Calculated properties

| compound | space group | system | functional | remark | result | experiment |
|---|---|---|---|---|---|---|
| TaNb11 | Immm | -0.5% biaxial strain in the (010) plane | DFT-r2SCAN | - | density of states N(E) averaged over approximately E_F ± 0.4 eV 1.376 states/eV per atom; strain energy 0.582 meV atom⁻¹; mean in-plane normal stress in the tension-positive convention -0.911 GPa | - |
| Ta2Nb2Ru5 | Immm | - | PET-OMat-S (machine-learned potential) | - | bulk modulus K 227 GPa | - |
| CuFeGa8Rh6 | I4/mmm, #139 | - | MACE-MPA-0 (machine-learned potential) | - | softest optical mode frequency at q = 0 (negative if unstable) 60.95 cm-1 | - |
| AsFePd | P4/nmm, #129 | - | DFT-PBEsol | - | softest optical mode frequency at q = 0 (negative if unstable) 82.48 cm-1; reflectivity R(λ = 589 nm) 47.60 %; RI at 589 nm 3.209; k at 589 nm 2.604; RI at 193 nm 2.078; k at 193 nm 1.969 | - |
| CuO8V3 | C2/m, #12 | - | r2SCAN+D3(BJ) | doubtful: it includes the strain energy of another functional's geometry | formation energy -2.18 eV per atom | - |
| IrNi5 | P-62m, #189 | (0001) in-plane biaxial strain of -1.5% | DFT-PBEsol | - | a 4.268 angstrom; c 4.151 angstrom; ρ_calc 12.31 g/cm3; mean nearest-neighbour distance 2.460 angstrom; minimum first-shell distance around Ni 2.457 angstrom; d_max from Ni to its first coordination shell 2.521 angstrom | - |
| Ag3CoNi4 | P4mm, #99 | +3% biaxial strain parallel to (100), zero out-of-plane strain | DFT-r2SCAN | - | net spin moment 0.55 μB per atom | - |
| Al6CuRu2 | C2/c, #15 | under uniaxial strain of -1.5% in the [010] direction, other dimensions fixed | DFT-HSE06 | doubtful: the cells may differ in a second way, such as a distortion that only some of them made, so their differences needn't come from the stated change | density of states N(E) averaged over approximately E_F ± 0.4 eV 0.348 states/eV per atom; strain energy -0.456 meV atom⁻¹; uniaxial stress σ (positive in tension) 0.856 GPa | - |
| ordered BeZnS0.5Te1.5 | R3m, #160 | sheared by +1.12% between the [11-20] and [0001] axes | PET-MAD-S 1.6 (machine-learned potential) | - | strain energy 0.278 meV atom⁻¹; shearing stress 0.344 GPa | - |
| MoRe4Ta2 | C2/m, #12 | - | DFT-r2SCAN | - | density of states N(E) averaged over approximately E_F ± 0.2 eV 0.676 states/eV per atom; modulus of rigidity (Hill average) 150.8 GPa; modulus of elasticity (Hill average) 389.8 GPa; Hill-averaged Poisson ratio 0.292; polycrystalline longitudinal sound velocity 5.318 km s⁻¹; polycrystalline transverse sound velocity 2.880 km s⁻¹ | - |
| LaZn2 | Imma, #74 | (010) in-plane biaxial strain of -1.5% | DFT-PBEsol | - | V/N 20.6 Å³/atom | unstrained LaZn2 (Imma): volume 23.00 Å³/atom (diffraction) |
| ordered Cs0.5Rb0.25K0.25CdSb | C2/m, #12 | external pressure of 4 GPa | DFT-HSE06 | - | calculated bandgap energy 1.12 eV | - |
| OsTa3 | Pm-3n, #223 | uniaxially strained by -0.75% along [110] | DFT-PBEsol | - | density of states N(E) averaged over approximately E_F ± 0.2 eV 0.578 states/eV per atom; strain energy 0.804 meV atom⁻¹; uniaxial stress σ (positive in tension) -2.014 GPa | - |
| CuF6KNaRb | F-43m, #216 | - | DFT (LDA) | - | maximum local spin moment 1.072 μB | - |
| BiNiO3 | R-3c, #167 | - | PBEsol+DMFT | - | largest screened d-shell local moment in the paramagnetic phase 0.620 μB; instantaneous d-shell moment (maximum over sites) 1.372 μB; mass enhancement m*/m 2.598 | - |
| AsN9 | R-3, #148 | fixed SbN9 cell | MVS | - | directionally averaged hole effective mass (harmonic mean) 2.419 m_e | - |
| C18H12N6NiS4 | P-1 | - | HISS | - | calculated E_g^dir 2.433 eV | - |
| CS2 | Cmce, #64 | (010) in-plane biaxial strain of +4.5% | HSE06+D3 | - | V/N 30.7 Å³/atom | - |
| LaO4Sr | C2/m, #12 | ordered C2/m structure with 64% unlike-atom pairs | DFT-HSE06 | - | calculated bandgap energy 0.00 eV | - |
| ordered Ba0.5Ca0.5YO4 | Cm, #8 | - | DFT-r2SCAN | - | ρ_calc 4.529 g/cm3; mean nearest-neighbour distance 1.957 angstrom; a 14.69 angstrom; b-axis lattice constant 3.784 angstrom; c 6.919 angstrom; conventional unit-cell parameter β 112.8 ° | - |
| AsBInSb | P4/mmm, #123 | - | PET-MAD-S 1.6 (machine-learned potential) | - | elastic stiffness constant C44 10.53 GPa; Hill-averaged Poisson ratio 0.327; polycrystalline longitudinal sound velocity 4.208 km s⁻¹; polycrystalline transverse sound velocity 2.133 km s⁻¹; Debye temperature from elastic constants 258.9 K | - |
| Hf5RhRu4 | P4/mmm, #123 | (001) in-plane biaxial strain of +1% | DFT-r2SCAN | - | strain component in the direction normal to (001) -0.572 % | - |
| Co4CuNi3 | P2/m, #10 | uniaxially strained by +1% along [010] | DFT-PBEsol | - | d_max from Ni to its first coordination shell 2.494 angstrom; average lateral strain -0.278 % | - |
| B2 TiRu | Pm-3m | - | DFT-r2SCAN | - | V/N 14.5 Å³/atom | volume 14.42 Å³/atom (diffraction) |
| BiLi9Sb2 | Immm, #71 | (001) in-plane biaxial strain of -1.5% | DFT (LDA) | doubtful | electron effective mass 0.37 m_e | - |
| PtMn | P4/mmm | +1% biaxial strain in the (100) plane | DFT-r2SCAN | - | maximum local spin moment 4.134 μB; strain energy 3.118 meV atom⁻¹; mean in-plane normal stress in the tension-positive convention 3.339 GPa | unstrained PtMn (tetragonal, P4/mmm): ordered moment 4.3 μB (for Mn, 290 K) |
| O6Sc2TiV | R3, #146 | - | DFT-r2SCAN | not the ground state | V/N 11.0 Å³/atom | - |
| Al5Mo | R32, #155 | - | EAM (force field) | doubtful: it relaxed to a cell whose proportions differ from the given one's by over 8% | V/N 17.2 Å³/atom | Al5Mo (R-3c): volume 15.47 Å³/atom (diffraction) |
| C5H8Cl8Ta2O5 | P2_1/c, #14 | - | HSE06+D3(BJ) | - | calculated E_g^dir 4.082 eV | - |
| Cr3Fe2O12 | P2_1/c, #14 | - | r2SCAN+rVV10 | not the ground state | net spin moment 0.59 μB per atom | - |
| W3CrO12 | Cm | +3% biaxial strain in the (001) plane | DFT-HSE06 | - | calculated E_g^dir 2.714 eV | - |
| Rh7Zn | Fm-3m, #225 | - | N12 | - | bulk modulus K 249 GPa | - |